Computed values

| Crystal | Space group | Case | experiment | Functional | Orientationally averaged effective hole mass (harmonic average) [m_0] |
|---|---|---|---|---|---|
| S2 W1 | P-6m2 | at p = 1.5 GPa | S2 W1 (single-layer 2H, P63/mmc): hole mass 0.45 m_e (monolayer, doped, 85 K, ARPES) | r²SCAN+D3(BJ) | 0.808 |